Calculated properties

| Compound | Symmetry | Case | Theory | Remark | Result | experimental value |
|---|---|---|---|---|---|---|
| Cs<sub>4</sub>S<sub>2</sub>SnTe<sub>2</sub> | Cmm2, #35 | - | PET-OMAD-S (machine-learned potential) | - | Γ-point frequency of the computational cell's topmost phonon branch 327.8 cm⁻¹ | - |
| Ti<sub>2</sub>ZrS<sub>6</sub> (titanium zirconium sulfide) | P-3m1, #164 | neutral vacancy on the S sublattice (site 1 of 3), 36-atom supercell | HSEsol | doubtful: the moment doesn't fit the electron count, so bands are partly filled on this k-mesh | computed E<sub>LUMO</sub> − E<sub>HOMO</sub> 0.000 eV; net spin magnetic moment per cell 1.499 μB; largest single-site spin moment (m<sub>max</sub>) 0.189 μB | - |
| AlSb (aluminum antimonide) | - | (110)-oriented surface, film thickness 13.1 Å | PBE+D3(BJ) | - | ionization potential (IP) 4.66 eV | ionisation energy = 5.22 eV ((110) face) |
| Al<sub>6</sub>As<sub>3</sub>PSb<sub>2</sub> | Cm, #8 | neutral vacancy on the As sublattice (site 3 of 3), 36-atom supercell | mBJ | doubtful | net spin magnetic moment per cell 1 μB | - |
| B<sub>2</sub>CaO<sub>6</sub>Sn | R-3, #148 | Sb at the Sn position, site fraction 1/4 | optB88-vdW | - | net spin magnetic moment per cell 1 μB; largest single-site spin moment (m<sub>max</sub>) 0.249 μB | - |
| O<sub>3</sub>PbS<sub>3</sub>Sb<sub>2</sub> | Cm, #8 | neutral vacancy on the Sb sublattice, 27-atom cell, chemical potentials of the pure elements | r2SCAN+rVV10 | doubtful: it includes the strain energy of another functional's geometry | E<sub>form</sub> 4.65 eV | - |
| Pt<sub>4</sub>InSb (platinum indium antimonide) | C2/m, #12 | (010)-oriented surface, film thickness 5.9 Å | DFT (PBE) | - | computed E<sub>gap</sub> 0.00 eV | - |
| intermetallic RuIr | P-6m2, #187 | - | DFT (PBE) | - | electronic density of states near the Fermi level (within about 0.2 eV) 0.922 states/eV per atom; average v<sub>F</sub> 5.363 10⁵ m/s | - |
| Ga<sub>2</sub>AlSb<sub>3</sub> (gallium aluminum antimonide) | C222<sub>1</sub>, #20 | (110)-oriented surface, film thickness 5.8 Å | r2SCAN+D3(BJ)-ATM | doubtful: it includes the strain energy of another functional's geometry | surface energy per unit area 0.90 J m⁻² | - |
| YAl<sub>2</sub>Ge<sub>2</sub> (yttrium aluminum germanide) | P-3m1, #164 | Ga at the Ge position, site fraction 1/12 | DFT (PBEsol) | - | electronic density of states near the Fermi level (within about 0.4 eV) 0.293 states/eV per atom | - |
| In2AlGaS6 | R3 | - | PBE+D3 | - | directional harmonic mean hole mass ⟨1/m<sub>h</sub>*⟩⁻¹ 0.664 m0; Voigt–Reuss–Hill shear modulus 26.07 GPa; E<sub>Hill</sub> 70.58 GPa; Γ-point frequency of the computational cell's topmost phonon branch 360.7 cm⁻¹; Poisson's ratio (Hill) 0.353; v<sub>L</sub> (polycrystal) 5.168 km/s | - |
| MgZn4S5 | Imm2 | - | PET-OMat-S (machine-learned potential) | - | enthalpy of formation -0.93 eV atom⁻¹ | - |